Computed values

TiCoC2 (space group P4/nmm) / PBEsol / V/N 9.1 Å³ per atom
Cu4Co8Sn3Si (space group R-3m) / r2SCAN (remark: doubtful) / V/N 12.4 Å³ per atom
Fe4Pt3Ni (space group Pmmm) / EAM (force field) / V/N 12.3 Å³ per atom
Ca₂GeS₄ (space group P2₁/m), +2.4% uniaxial strain along [001] / r2SCAN / V/N 23.3 Å³ per atom
CuZn2AlTe4 (space group Fmm2) / PBEsol / V/N 27.3 Å³ per atom
corundum-type Mg₄O₉Ta₂, at 6 GPa / HSE06 / V/N 10.4 Å³ per atom [experimental value: Mg4O9Ta2 (P-3c1) at ambient pressure: volume 10.82 Å³/atom (diffraction)]
WSTe (space group Aem2) / rev-vdW-DF2 / V/N 21.6 Å³ per atom
FGeKO₃Pb (space group P6̄m2) / PBEsol / V/N 19.1 Å³ per atom
CaGa₄YZn₂ (space group Amm2) / r2SCAN / V/N 19.0 Å³ per atom
MoNb₆Ni₅ (space group Immm) / MACE-MPA-0 (machine-learned potential) / V/N 15.1 Å³ per atom
BiPSr₂Zn (space group P2₁/m) / MACE-MPA-0 (machine-learned potential) / V/N 31.7 Å³ per atom
Na6O2ClBr (space group Cmmm) / r2SCAN / V/N 18.2 Å³ per atom
manganese tetraboride (MnB₄) (space group Immm), +1.5% biaxial strain in the (001) plane / PET-OMat-S (machine-learned potential) / V/N 7.5 Å³ per atom [experimental value: unstrained MnB4 (C2/m): volume 7.33 Å³/atom (diffraction)]
cubic K2SnCl6 (space group Fm-3m), -1.5% uniaxial strain along [110] / PBEsol / V/N 26.9 Å³ per atom [experimental value: unstrained K2SnCl6 (Fm-3m): volume 27.45 Å³/atom (diffraction)]
ordered Ca₀.₂Sr₀.₈O (space group C2/m) / r2SCAN / V/N 16.6 Å³ per atom
CdPb₂SnTe₄ (space group R3m), -1% uniaxial strain along [0001] / r2SCAN / V/N 32.4 Å³ per atom